Computed values

We ran HSE06 on chromium aluminum gallium carbide (Cr₆Al₂GaC₃) (space group C2/m) and found that its calculated E_gap is 0.0 eV.
When M'-GdO₄Ta (+4.5% shear strain between [010] and [100]) is calculated with PBEsol, the calculated E_gap is 3.5 eV.
When PtS (space group P42/mmc) (+0.75% shear strain between [110] and [001]) is calculated with r2SCAN, the calculated E_gap is 0.7 eV. As measured, unstrained PtS (P42/mmc) has an optical gap of 1.4 eV (at an unstated temperature, by diffuse reflectance).
When Li₅PS (space group P4/mmm) (+1.6% uniaxial strain along [001]) is calculated with HSE06, the calculated E_gap is 2.0 eV.
We ran HSE12 on the Pd-Zn compound Pd₃Zn (space group Pm3̄m) and found that its calculated E_gap is 0.0 eV.
We ran DD-r²SCANH on Ca₂Cs₄STe₃ (space group Cm) (+4.5% shear strain between [001] and [010]) and found that its calculated E_gap is 3.9 eV.
When the V-Zn-Al-Ga compound V₃Zn₆Al₂Ga (space group C2/m) (at 2 GPa) is calculated with HISS, the calculated E_gap is 0.0 eV.
We ran HSE06 on Ti4SiC2Sb (space group P-6m2) and found that its calculated E_gap is 0.0 eV.
When beryllium zinc telluride (BeZnTe₂) (space group P4̄m2) (-1.6% uniaxial strain along [110]) is calculated with TASK, the calculated E_gap is 2.5 eV.
We ran PBEsol on Co₂GePSr (space group I4mm) and found that its calculated E_gap is 0.0 eV.
We ran r²SCAN+rVV10 on palladium selenide (PdSe₂) (space group P2₁/c) (-1% biaxial strain in the (001) plane) and found that its calculated E_gap is 0.6 eV. Experiment gives unstrained PdSe2 (layered pentagonal, Pbca) a band gap of 0.5 eV (optical transmission and reflection).
We ran HSE06 on the Sc-Ir-Ag compound Sc₂IrAg (space group Fm3̄m) and found that its calculated E_gap is 0.0 eV.
When Au₂HgS₂Se₂Si (space group C2) is calculated with PBEsol, the calculated E_gap is 1.2 eV.
When CdS₃TeZn₃ (space group P3m1) (-1.5% uniaxial strain along [1-100]) is calculated with HSE06, the calculated E_gap is 1.0 eV.
We ran LDA on rubidium zinc arsenide (RbZnAs) (space group P6̄m2) and found that its calculated E_gap is 0.3 eV.
When strontium scandium oxide (SrSc₂O₄) (space group C2/m) is calculated with HISS+SOC, the calculated E_gap is 5.5 eV.
We ran PBEsol on Ge₂S₂TeZn (space group P3m1) and found that its calculated E_gap is 0.0 eV.
When HBr phase III (space group Cmc21) (at 1 GPa) is calculated with DD-r²SCANH, the calculated E_gap is 7.7 eV.
When elpasolite AlH₆K₂Li (at 4.5 GPa) is calculated with r2SCAN, the calculated E_gap is 3.4 eV.
We ran PBEsol on L10 IrMn (+1.5% uniaxial strain along [001]) and found that its calculated E_gap is 0.0 eV.
When B2 CoZr is calculated with LDA (remark: not the ground state), the calculated E_gap is 0.0 eV.
We ran HSE06 on AsGe₂Ti₃Zr₃ (space group P6̄2m) and found that its calculated E_gap is 0.0 eV.
When NaIF6 (space group R-3) is calculated with PBEsol+SOC, the calculated E_gap is 3.8 eV.
When calcium nickel silicide (CaNiSi₂) (space group R3̄m) is calculated with LDA (VWN), the calculated E_gap is 0.0 eV.
We ran SCAN0 on CsTlIn2I4 (space group P2/m) (+0.5% uniaxial strain along [010]) and found that its calculated E_gap is 3.5 eV.
When AsBSi₂ (space group I4̄2d) (+1.5% biaxial strain in the (001) plane, other dimensions held) is calculated with PBE0, the calculated E_gap is 1.3 eV.
When HfZrO4 (space group P-4m2) (+3% shear strain between [001] and [110]) is calculated with HSE06, the calculated E_gap is 6.0 eV.
When C₃Ca₃Se (space group Cmmm) is calculated with HISS, the calculated E_gap is 1.2 eV.
We ran HSE06 on magnesium platinum zinc boride (Mg₂Pt₄Zn₂B) (space group I4/mmm) and found that its calculated E_gap is 0.0 eV.
When AsGa₂In₂N₃ (space group P3m1) is calculated with HSE03, the calculated E_gap is 0.0 eV.
We ran HSEsol+SOC on the Ag-Au compound Ag₂Au (space group I4/mmm) and found that its calculated E_gap is 0.0 eV.
When Ca₆HfS₆Se₂ (space group Fm3̄m) is calculated with HSE06, the calculated E_gap is 3.3 eV.